At the DFT (PBEsol) level, Al3As2P (space group P3m1) (remark: without LO-TO splitting) shows a highest zone-center phonon frequency of 426 cm-1. At the DFT (PBE) level, LaScIn₆ (space group P4/mmm, tetragonal) (biaxial ε∥ = +1.2%, (001) plane) shows a calculated band gap of 0.0 eV. According to DFT (PBE), MnGe₄Se₂Te₃ (space group I4mm, tetragonal) has a density of 5.863 g/cm³, a mean distance to the nearest neighbour of 2.791 Å, a lattice constant a of 4.130 Å, a lattice constant c of 29.43 Å and a mean distance from the Mn site to its 5 nearest neighbours of 2.893 Å. According to GLLB-SC, InGaO₃ (space group R32, rhombohedral) (biaxial ε∥ = +3%, (10-10) plane) has a calculated band gap of 3.1 eV. Experiment gives unstrained InGaO3 (β-Ga2O3 type, C2/m) a band gap of 3.3 eV (approximate). According to WC, Ga6As3PSb2 (space group P1) (+1.5% biaxial strain in the (001) plane) (remark: doubtful: the gap is so narrow that the bands may be crossed or inverted) has a calculated smallest direct gap of 0.091 eV. At the DFT (PBEsol) level, ordered Sn₀.₂₅Si₀.₂₅Ge₀.₅ (space group R3m, rhombohedral) (biaxial ε∥ = -1%, (10-10) plane) shows a calculated band gap of 0.0 eV. According to DFT (r2SCAN), Zn2SiGeP4 (space group Pc) (+3.6% biaxial strain in the (010) plane, other dimensions held) has a mean distance to the nearest neighbour of 2.325 Å, a shortest distance from Ge to its first shell of neighbours of 2.359 Å and a longest distance from Ge to its first shell of neighbours of 2.415 Å. At the DFT (r2SCAN) level, table salt (NaCl) (remark: doubtful) shows a volume of 22 Å³/atom. Experiment gives it a volume of 22.43 Å³/atom (diffraction). At the DFT (PBE) level, beta-YDS (space group C2/m, monoclinic) (ε_[001] = -0.5%, uniaxial) shows a lattice constant a of 6.926 Å, a lattice constant b of 9.083 Å, a lattice constant c of 4.757 Å, a density of 3.925 g/cm³, a mean distance to the nearest neighbour of 1.755 Å and a shortest distance from Si to its first shell of neighbours of 1.638 Å. When Y2Si2O7 (C2/m) is measured, a = 6.873, b = 8.97, c = 4.718 Å (298 K, on the paper's own axes). When unstrained Y2Si2O7 (keiviite, monoclinic, thortveitite group, C2/m) is measured, the density is 4.05 g/cm³. At the DFT (r2SCAN) level, ZnAl (space group Pm-3m) shows a density of states within about 0.2 eV of the Fermi level of 0.336 states/eV per atom and a mean Fermi velocity of 17.65 10⁵ m/s. According to DFT (PBE), a 2D sheet of Pt₃S₃Te₂Se (in-plane εxx = εyy = -1%) (remark: doubtful) has an ionization energy of 5.0 eV. According to DFT (PBE), Ti₃Pt₃Ge₂Si (space group C222, orthorhombic) has a hole mass (harmonic mean over directions) of 0.688 m_e and an energy relative to the I-4m2 order of -0.576 meV/atom. According to DFT (r2SCAN), Mn₂ZrSnO₆ (space group R3, rhombohedral) has a largest spin moment on one atom of 4.488 μB. According to DFT (PBE), RuMn₃O₈ (space group Pm, monoclinic) (ε_[100] = +0.8%, uniaxial) (remark: not the ground state; doubtful) has a volume of 11 Å³/atom. At the LAK level, HfSi₃C₄ (space group P3m1, trigonal) shows a hole mass (harmonic mean over directions) of 2.396 m_e. According to DFT (PBEsol), LaBiAl₂O₆ (space group P4/nbm, tetragonal) has a lattice constant a of 5.317 Å, a lattice constant c of 7.593 Å, a density of 7.703 g/cm³ and a mean distance to the nearest neighbour of 2.013 Å. At the DFT (r2SCAN) level, tetragonal cesium superoxide (biaxial ε∥ = -1.2%, (001) plane) shows a density of states within about 0.2 eV of the Fermi level of 2.183 states/eV per atom, a mean Fermi velocity of 0.909 10⁵ m/s, an energy relative to the unstrained cell of 1.755 meV/atom and a mean in-plane stress, positive in tension of -0.772 GPa. According to SevenNet-0 (machine-learned potential), VTa₂NbO₈ (space group Cmm2, orthorhombic) (remark: without LO-TO splitting) has a highest zone-center phonon frequency of 717 cm-1. According to SevenNet-0 (machine-learned potential), MgHg₂S₂Se (space group P3m1, trigonal) has a volume of 27 Å³/atom. At the SevenNet-l3i5 (machine-learned potential) level, NiAl₆ (space group R-3m, rhombohedral) (biaxial ε∥ = -2.4%, (0001) plane) shows a volume of 15 Å³/atom. According to WC, AlTaCSi (space group R3m) (remark: doubtful: it includes the strain energy of another functional's geometry) has a formation energy of -0.2 eV/atom. According to DFT-LDA, MnCoPdNi (space group Pmm2, orthorhombic) has a density of states within about 0.2 eV of the Fermi level of 1.192 states/eV per atom, a mean Fermi velocity of 2.046 10⁵ m/s, a spin polarisation near the Fermi level of -16.41 % and a largest spin moment on one atom of 2.992 μB. At the DFT-LDA level, ReSSe (space group P6₃mc, hexagonal) shows a density of states within about 0.2 eV of the Fermi level of 0.720 states/eV per atom. At the DFT (PBEsol) level, cubic cesium lead trifluoride (space group Pm-3m, cubic) (ε_[001] = -1.5%, uniaxial) shows a volume of 22 Å³/atom. Measurements on unstrained CsPbF3 (Pm-3m) find a volume of 21.77 Å³/atom (diffraction). According to rVV10+U, ordered W₀.₅Mo₀.₅O₂ (space group P-42₁m, tetragonal) (using the WHfO₄ cell parameters) has a net magnetic moment of 0.3 μB/atom. At the DFT (PBE) level, rutile MgF2 (space group P42/mnm) shows a density of 3.031 g/cm³, a mean distance to the nearest neighbour of 2.017 Å, a lattice constant a of 4.698 Å, a lattice constant c of 3.093 Å and a mean distance from the Mg site to its 6 nearest neighbours of 2.021 Å. When it is measured, the density is 3.18 g/cm³ (Irtran 1) and a = 4.623, c = 3.052 Å (rutile, single crystal, 298 K, single-crystal X-ray diffraction). According to DFT (PBE), CaLa2Co2 (space group C2/c) has a largest spin moment on one atom of 0.000 μB. According to PET-MAD-S 1.6 (machine-learned potential), Au₆GaAlF₁₂ (space group R-3m, rhombohedral) has a lowest optical phonon at the zone centre (negative if imaginary) of -101.4 cm⁻¹. At the DFT (PBEsol) level, InGa₂ScN₄ (space group P-42m, tetragonal) shows an elastic constant C33 of 231.6 GPa and an elastic constant C44 of 83.59 GPa. At the DFT (PBEsol) level, MnSbSe₂I (space group C2/m, monoclinic) (antiferromagnetic order between adjacent (001) planes) shows a largest spin moment on one atom of 4.168 μB and an energy relative to the ferromagnetic start of -54.71 meV per Mn atom. At the DFT (r2SCAN) level, ZnSnGe2O7 (space group C2) shows a hole mass (harmonic mean over directions) of 2.339 m_e. At the PBEsol+U level, LiMn₂InTe₄ (space group I-42m, tetragonal) shows a net magnetic moment of 0.0 μB/atom.